Computed values

Formula & Symmetry & System & Theory & Remark & Computed E$_{gap}$ [eV] & measured \\
\hline
orthorhombic BiF$_{6}$NS$_{2}$ & Cmmm, no. 65 & +0.75% shear strain between [100] and [010] & evGW0@r2SCAN & - & 5.61 & - \\
TiRu4Ge3 & Pmmm & - & DFT-HSE06 & - & 0.00 & - \\
cubic IrRe$_{3}$ & Pm$\bar{3}$m, no. 221 & on the lattice of Mn3Ir & DFT-PBEsol & - & 0.00 & - \\
trigonal AGS (AgGaS$_{2}$) & P3m1, no. 156 & -3% uniaxial strain along [11-20] & HISS & - & 2.08 & unstrained AgGaS2 (chalcopyrite, I-42d): band gap = 2.7 eV (298 K) \\
orthorhombic chromium thiochloride (CrSCl) & Pmmn, no. 59 & -1% biaxial strain in the (001) plane & DFT-HSE06 & doubtful & 1.75 & - \\
cubic BeCu$_{3}$S$_{4}$ & P$\bar{4}$3m, no. 215 & - & HSE03+SOC & - & 0.00 & - \\
Ba2C3 & Pnnm & - & DFT-r2SCAN & - & 0.96 & - \\
orthorhombic Al$_{6}$Co$_{3}$Ni & Amm2, no. 38 & - & DFT-HSE06 & - & 0.00 & - \\
monoclinic C$_{2}$H$_{6}$N$_{4}$Se$_{2}$ & P2$_{1}$/c, no. 14 & +1.5% biaxial strain in the (001) plane & DD-RSH-CAM & - & 3.01 & - \\
cubic perovskite potassium manganese trichloride & - & - & evGW@r2SCAN & doubtful: the step to a band edge, which was taken from another method's bands, may not hold here & 7.02 & - \\
hexagonal CIn$_{2}$N$_{2}$O$_{2}$ & P6$_{3}$/mmc, no. 194 & - & SCAN & - & 2.41 & - \\
tungstenite (tungsten disulphide) & P6$_{3}$/mmc, no. 194 & +2.4% shear strain between [11-20] and [1-100] & GFN1-xTB (tight binding) & - & 1.84 & unstrained WS2 (2H, P63/mmc): band gap = 1.35 eV (single crystal, 300 K, indirect, optical absorption) \\
tetragonal Co$_{2}$Fe$_{9}$Pt & P4/mmm, no. 123 & - & HSEsol & - & 0.00 & - \\
orthorhombic Pb$_{4}$Se$_{2}$SnTe$_{3}$ & Imm2, no. 44 & +4.5% biaxial strain in the (010) plane & DFT-HSE06 & - & 0.98 & - \\
orthorhombic Ag$_{3}$KS$_{2}$Se$_{2}$Zr & Cmm2, no. 35 & - & DFT-PBEsol & - & 1.12 & - \\
orthorhombic AsB$_{4}$NP$_{2}$ & Pmm2, no. 25 & at 1 GPa & HSEsol & - & 0.00 & - \\
orthorhombic dichromium boride & - & +4.5% uniaxial strain along [100], other dimensions held & DFT-HSE06 & - & 0.00 & unstrained Cr2B (Fddd): band gap = 0 eV (a metal, no gap) \\
tetragonal Br$_{2}$I$_{4}$Rb$_{2}$V & I4/mmm, no. 139 & - & WC & doubtful: the gap is so narrow that the bands may be crossed or inverted & 0.07 & - \\
NpS & Fm-3m & - & PBEsol+SOC & - & 0.00 & - \\
Na2AgF3 & P-3m1 & - & PBEsol0 & - & 4.36 & - \\
orthorhombic Al$_{4}$GaNP$_{4}$ & Imm2, no. 44 & - & HSE06@PBE & - & 1.34 & - \\
trigonal GeS$_{7}$Sb$_{4}$ & P$\bar{3}$m1, no. 164 & - & vdW-DF3-opt1 & - & 0.25 & - \\
tetragonal ordered InAs$_{0.2}$Sb$_{0.8}$ & I$\bar{4}$, no. 82 & - & DFT-r2SCAN & - & 0.00 & - \\
tetragonal AgGa$_{2}$Mn & P4/mmm, no. 123 & - & PBEsol+SOC & - & 0.00 & - \\
tetragonal Ba$_{4}$Bi$_{2}$O & I4mm, no. 107 & - & DFT-PBEsol & - & 0.48 & - \\
monoclinic Ge$_{2}$SeSnTe$_{2}$ & Cm, no. 8 & -1.5% uniaxial strain along [010] & DFT (LDA) & doubtful: the gap is so narrow that the bands may be crossed or inverted & 0.09 & - \\
TiW3S7Te & P3m1 & - & TASK & - & 0.00 & - \\
Zn3InAlSe6 & R3 & +1.5% biaxial strain in the (0001) plane & DFT-r2SCAN & - & 1.75 & - \\
TiSiO4 & Cmmm & - & GW (G0W0 from PBE) & - & 2.87 & - \\
cubic Co$_{6}$MoTi & Fm$\bar{3}$m, no. 225 & - & DFT-PBEsol & - & 0.00 & - \\
monoclinic S$_{8}$Ta$_{5}$ & C2/m, no. 12 & +1.6% biaxial strain in the (100) plane & DFT (LDA) & - & 0.00 & - \\
rhombohedral AlCo$_{2}$Fe$_{2}$ & R$\bar{3}$m, no. 166 & - & HSE03 & - & 0.00 & - \\